Calculated properties

CoAl2O4 spinel, biaxially strained by +3.6% in the (001) plane; DFT (PBEsol); net magnetic moment μ 0.0 μB/atom
CuNi3 (I4/mmm), at 6 GPa; DFT (PBEsol); net magnetic moment μ 0.4 μB/atom
SbFeO3 (R3c), +1% biaxial strain in the (0001) plane; LDA+U; net magnetic moment μ 0.0 μB/atom
MnFeSSe, 2D sheet, +1.2% in-plane uniaxial strain perpendicular to the shortest lattice vector; DFT (PBEsol) (remark: doubtful); net magnetic moment μ 0.3 μB/atom
V2MoN3 (Immm), fixed Ti2MoN3 cell; r2SCAN meta-GGA (remark: doubtful); net magnetic moment μ 0.3 μB/atom
MgMnC2O6 (R-3); r2SCAN meta-GGA; net magnetic moment μ 0.5 μB/atom
PVO4 (Cmmm), fixed PNbO4 cell; DFT-LDA; net magnetic moment μ 0.2 μB/atom
PtMn3 (Pm-3m); DFT (PBEsol); net magnetic moment μ 0.5 μB/atom
V2S3Se (P-3m1); DFT-LDA; net magnetic moment μ 0.2 μB/atom
Sr2CeWS6 (P4/mmm), at 4 GPa; DFT (PBEsol) (remark: doubtful); net magnetic moment μ 0.0 μB/atom
Rb3FeTi7O17 (Cm); r2SCAN meta-GGA; net magnetic moment μ 0.2 μB/atom
TiTaO4 (Pmn2_1), biaxially strained by +1% in the (100) plane; LAK; net magnetic moment μ 0.1 μB/atom
Cr2MnSb3 (P-3m1), biaxially strained by +1% in the (0001) plane; r2SCAN meta-GGA; net magnetic moment μ 1.6 μB/atom
double perovskite Ba2CaIrO6, uniaxial strain ∥ [001]: +1.6%; DFT (PBE) (remark: not the ground state); net magnetic moment μ 0.3 μB/atom
V2W2SSe7 (P3m1); PBE+D3(BJ); net magnetic moment μ 0.1 μB/atom
LiMnO2 (P-1), biaxially strained by -4.5% in the (001) plane; r2SCAN meta-GGA; net magnetic moment μ 0.0 μB/atom
MnCoGa2 (I4/mmm), uniaxial strain ∥ [001]: -0.75%; DFT (PBEsol); net magnetic moment μ 0.0 μB/atom; vs measured: unstrained MnCoGa2 (Fm-3m): saturation moment per atom 0.335 μB (5 K, magnetometry)
Zr9WMn3Ni (P6_3/mmc); DFT (PBE); net magnetic moment μ 0.0 μB/atom
RuFeCTe (Pmn2_1); DFT (PBE); net magnetic moment μ 0.0 μB/atom
WVO4 (Cmmm); LAK; net magnetic moment μ 0.4 μB/atom
Mo4GaSe8 (F-43m), -1.6% biaxial strain in the (001) plane; DFT (PBEsol) (remark: doubtful: the smearing may have much effect on the result); net magnetic moment μ 0.1 μB/atom
Mn2PBr (P-6m2); rev-vdW-DF2; net magnetic moment μ 1.4 μB/atom
CoBiO4 (Imma); r2SCAN meta-GGA; net magnetic moment μ 0.0 μB/atom
KNbV2O8 (R-3); PBE+U; net magnetic moment μ 0.0 μB/atom
Mn3SnN (Pm-3m), fixed Mn3GaN cell; HSE06 hybrid DFT (remark: doubtful: the run may have ended in a false, metastable or unconverged electronic or spin state); net magnetic moment μ 0.4 μB/atom; vs measured: unstrained Mn3SnN (perovskite, Pm-3m): saturation moment per atom 0.396 μB (ferromagnetic, per Mn atom)
MnFeGe4 (I422), biaxially strained by -1% in the (100) plane; DFT (PBE); net magnetic moment μ 0.4 μB/atom
cubic CuRh2O4, external pressure of 9 GPa; DFT (PBEsol); net magnetic moment μ 0.1 μB/atom
FeRu (Pm-3m), biaxially strained by +2% in the (001) plane; RPBE; net magnetic moment μ 0.0 μB/atom
CdCoO2 (P-4m2), uniaxial strain ∥ [110]: +1%; LAK; net magnetic moment μ 0.0 μB/atom
FePtNi6 (P4/mmm); WC; net magnetic moment μ 0.9 μB/atom
LaAgV2O6 (P4/mmm), external pressure of 8 GPa; optB88-vdW; net magnetic moment μ 0.1 μB/atom
CoCu (P-6m2), uniaxial strain ∥ [11-20]: +1.6%; r2SCAN meta-GGA; net magnetic moment μ 0.9 μB/atom